monoclinic Sc6As3P2S (C2/m) by r²SCAN -> theoretical band gap 0.00 eV
TlCuRhCl6 (C2) by r2SCAN+rVV10 -> theoretical band gap 0.39 eV
hexagonal Y2CuSi3 (P6/mmm) by r²SCAN -> theoretical band gap 0.00 eV
tetragonal CuGaRhO4 (P4122) by HSE06 -> theoretical band gap 1.66 eV
Ra2CdB6O12 (R-3) by HSE06 -> theoretical band gap 6.04 eV
orthorhombic Np3PS2 (Immm) by HSE06 -> theoretical band gap 0.00 eV
monoclinic Li2CuUSe4 (P2/m) by HSE06 -> theoretical band gap 0.29 eV
RbLaNb2O7 (Imma) by r²SCAN -> theoretical band gap 2.42 eV
cuprite-type disilver oxide by GW (G₀W₀@HSE06) -> theoretical band gap 1.78 eV [measured: band gap 1.34 eV (powder, UV-Vis diffuse reflectance)]
Sr5InGa5 (P-6m2) by r²SCAN -> theoretical band gap 0.00 eV
C16H36Ag2N4O5 (C2) by HSE06 -> theoretical band gap 5.38 eV
LaPd2Cu (R-3m) by r²SCAN -> theoretical band gap 0.00 eV
monoclinic SrAg2F4 (C2/m) by HSE06 -> theoretical band gap 3.09 eV
orthorhombic Na5CeS4 (Immm) by HSE06 -> theoretical band gap 3.32 eV
tetragonal ordered Cs0.5K0.5CaSb (P4mm) by HSE06 -> theoretical band gap 2.13 eV
rhombohedral Ag3TaSe3S (R3m) by HSE06 -> theoretical band gap 2.49 eV
orthorhombic ordered YTe0.75S0.25 (Cmmm) by HSE06 -> theoretical band gap 0.00 eV
RbTl2MoBr6 (P21/c) by r2SCAN+U+rVV10 -> theoretical band gap 2.74 eV
Co2Ni8Ge (C2/m) by HSE06 -> theoretical band gap 0.00 eV
monoclinic PtTe2Se2 (C2/m) by HSE06 -> theoretical band gap 0.00 eV
triclinic Ca4TiN4 (P-1) by HSE06 -> theoretical band gap 2.48 eV
rhombohedral Mg2MnWO6 (R3) by HSE06 -> theoretical band gap 3.24 eV
trigonal TlMgAlCl6 (P312) by HSE06 -> theoretical band gap 5.40 eV
tetragonal Ba2CoSi2O7 (P-421m) by HSE06 -> theoretical band gap 4.71 eV
orthorhombic Rb2LiGaBi2 (Ibam) by HSE06 -> theoretical band gap 0.79 eV
cubic Rb2PtUO6 (Fm-3m) by HSE06 -> theoretical band gap 2.72 eV
hexagonal RhTa3S6 (P6322) by HSE06 -> theoretical band gap 0.00 eV
Cs3ScNp2S6 (C2/m) by HSE06 -> theoretical band gap 1.41 eV
Y3InC3 (Pmma) by HSE06 -> theoretical band gap 0.00 eV
triclinic OsBr5Cl (P-1) by r2SCAN+rVV10 -> theoretical band gap 0.16 eV
hexagonal CsCr3F9 (P6/mmm) by HSE06 -> theoretical band gap 0.00 eV
tetragonal manganese gallium sulfide (MnGa2S4) (I-42m) by HSE06 -> theoretical band gap 2.64 eV [measured: MnGa2S4 (I-4): band gap 3.47 eV (single crystal, in the basal plane, spectroscopic ellipsometry)]